Computed values

Formula	Space group	System	Theory	Result	experiment
TaSnS4	-	sheet, -0.75% uniaxial strain in its plane, at right angles to a shortest lattice vector	PBEsol	unit-cell parameter a 3.505 angstrom; lattice parameter b 6.378 angstrom; mean nearest-neighbour distance 2.477 angstrom; geometric thickness (center to center of the outermost atoms) 2.892 angstrom; shortest S nearest-neighbour distance 2.443 angstrom; first-shell S bond distance (max.) 2.617 angstrom	-
LiAlO2	P41212	-0.5% biaxial strain in the (001) plane	PBEsol	unit-cell parameter a 5.147 angstrom; c-axis length 6.291 angstrom; volumetric mass density 2.627 g cm⁻³; mean nearest-neighbour distance 1.806 angstrom; shortest Al nearest-neighbour distance 1.761 angstrom; first-shell Al bond distance (max.) 1.774 angstrom	unstrained LiAlO2 (P41212): a = 5.169, c = 6.268 Å; unstrained LiAlO2 (γ, P41212): density = 2.55 g/cm³
FeCo3PtNi3	P-4m2, No. 115	-	PBEsol	unit-cell parameter a 3.574 angstrom; c-axis length 6.974 angstrom; volumetric mass density 11.26 g cm⁻³; mean nearest-neighbour distance 2.473 angstrom; shortest Pt nearest-neighbour distance 2.527 angstrom; first-shell Pt bond distance (max.) 2.540 angstrom	-
InGa4AlN6	P3m1, No. 156	-3% uniaxial strain along [0001]	PBEsol	unit-cell parameter a 3.245 angstrom; c-axis length 15.36 angstrom; volumetric mass density 5.985 g cm⁻³; mean nearest-neighbour distance 1.925 angstrom; shortest Al nearest-neighbour distance 1.868 angstrom; first-shell Al bond distance (max.) 1.942 angstrom	-
1T-platinum diselenide	-	+3% biaxial strain in the (0001) plane	PBE+D3(BJ)	unit-cell parameter a 3.885 angstrom; c-axis length 4.634 angstrom; volumetric mass density 9.679 g cm⁻³; mean nearest-neighbour distance 2.553 angstrom; shortest Pt nearest-neighbour distance 2.553 angstrom; first-shell Pt bond distance (max.) 2.553 angstrom	unstrained PtSe2 (CdI2 type, P-3m1): a = 3.732, c = 5.072 Å; unstrained PtSe2 (P-3m1): density = 9.53 g/cm³
W2CSi	R-3m	at 4.5 GPa	r2SCAN	unit-cell parameter a 2.883 angstrom; c-axis length 20.66 angstrom; volumetric mass density 13.66 g cm⁻³; mean nearest-neighbour distance 2.271 angstrom; shortest Si nearest-neighbour distance 2.690 angstrom; first-shell Si bond distance (max.) 2.883 angstrom	-
ordered K0.5Li0.5NbO3	R32, No. 155	at 3 GPa	PBEsol	unit-cell parameter a 5.428 angstrom; c-axis length 13.68 angstrom; volumetric mass density 4.677 g cm⁻³; mean nearest-neighbour distance 2.051 angstrom; shortest K nearest-neighbour distance 2.529 angstrom; first-shell K bond distance (max.) 2.900 angstrom	-
ordered Ge1.5Si1.5N4	P-6, No. 174	+0.5% biaxial strain in the (0001) plane	PBE	unit-cell parameter a 7.925 angstrom; c-axis length 3.009 angstrom; volumetric mass density 4.202 g cm⁻³; mean nearest-neighbour distance 1.779 angstrom; shortest N nearest-neighbour distance 1.748 angstrom; first-shell N bond distance (max.) 1.876 angstrom	-
AgNO2	Imm2	-	r2SCAN+D3(BJ)	unit-cell parameter a 3.191 angstrom; c-axis length 5.124 angstrom; volumetric mass density 4.942 g cm⁻³; mean nearest-neighbour distance 1.509 angstrom	a = 3.528, b = 6.172, c = 5.181 Å (diffraction, on the paper's own axes), density = 4453 kg/m³ (298 K)
BaAlBO3F2	P-62c, No. 190	-1.5% uniaxial strain along [0001]	r2SCAN	unit-cell parameter a 4.901 angstrom; c-axis length 9.206 angstrom; volumetric mass density 4.529 g cm⁻³; mean nearest-neighbour distance 1.728 angstrom; shortest O nearest-neighbour distance 1.375 angstrom; first-shell O bond distance (max.) 1.375 angstrom	unstrained BaAlBO3F2 (P-62c): a = 4.888, c = 9.403 Å (single crystal, 296 K, single-crystal X-ray diffraction)
Nb2TiVO8	Cm, No. 8	-	LDA	unit-cell parameter a 12.27 angstrom; lattice parameter b 3.852 angstrom; c-axis length 6.527 angstrom; volumetric mass density 4.651 g cm⁻³; mean nearest-neighbour distance 1.878 angstrom; ∠(a, c) of the conventional cell 107.2 °	-
Si2GeSn	P-4m2	-2% uniaxial strain along [001]	r2SCAN	unit-cell parameter a 4.105 angstrom; c-axis length 5.685 angstrom; volumetric mass density 4.290 g cm⁻³; mean nearest-neighbour distance 2.468 angstrom; shortest Sn nearest-neighbour distance 2.559 angstrom; first-shell Sn bond distance (max.) 2.559 angstrom	-
ordered Mg0.5Zn0.5Lu2Pd	R-3m, No. 166	+1.2% biaxial strain in the (0001) plane	PBE	unit-cell parameter a 5.016 angstrom; c-axis length 24.11 angstrom; volumetric mass density 9.503 g cm⁻³; mean nearest-neighbour distance 2.981 angstrom; shortest Mg nearest-neighbour distance 3.099 angstrom; first-shell Mg bond distance (max.) 3.447 angstrom	-
W2MoO9	Cmmm, No. 65	+1.5% biaxial strain in the (001) plane	PBEsol	unit-cell parameter a 7.518 angstrom; lattice parameter b 12.99 angstrom; c-axis length 3.796 angstrom; volumetric mass density 5.444 g cm⁻³; mean nearest-neighbour distance 1.911 angstrom; shortest O nearest-neighbour distance 1.898 angstrom	-
CuGaO2 (copper gallium oxide)	Cmc21, No. 36	+0.5% biaxial strain in the (001) plane	rev-vdW-DF2	unit-cell parameter a 3.217 angstrom; lattice parameter b 5.888 angstrom; c-axis length 9.930 angstrom; volumetric mass density 5.836 g cm⁻³; mean nearest-neighbour distance 1.890 angstrom; shortest Ga nearest-neighbour distance 1.839 angstrom	unstrained CuGaO2 (R-3m): density = 6.034 g/cm³ (X-ray)
VTi2ZrN4	P2/m	+1% biaxial strain in the (010) plane	PBEsol	unit-cell parameter a 5.262 angstrom; lattice parameter b 3.010 angstrom; c-axis length 5.316 angstrom; volumetric mass density 6.151 g cm⁻³; mean nearest-neighbour distance 2.120 angstrom; shortest Ti nearest-neighbour distance 2.086 angstrom	-